Cu4In3Sn [Pmm2, orthorhombic]; DFT-PBEsol; volume: 17.6 Å³ per atom
TiPt3Si4 [Pm], -0.75% biaxial strain in the (001) plane; DFT-PBEsol; volume: 14.9 Å³ per atom
Rb2PtH6 [Fm-3m, cubic]; vdW-DF; volume: 18.1 Å³ per atom
ordered VW0.5Mo0.5S4 [Pmm2, orthorhombic], +0.75% biaxial strain in the (010) plane; DFT (LDA); volume: 16.6 Å³ per atom
Nb2Ru4CuAl3 [Amm2, orthorhombic], -0.8% biaxial strain in the (010) plane; DFT-r2SCAN; volume: 14.2 Å³ per atom
ZrGeO4 [Pmn21, orthorhombic], +1.5% biaxial strain in the (100) plane; rigid-ion Morse (force field); volume: 11.3 Å³ per atom [expt.: unstrained ZrGeO4 (I41/a): volume = 10.41 Å³/atom (diffraction)]
Mn3Co3AsSbP [P-6], at 2.5 GPa; PET-OMat-S (machine-learned potential); volume: 13.0 Å³ per atom
monoclinic AlNbO4, -1.2% uniaxial strain along [100]; DFT-PBEsol; volume: 11.7 Å³ per atom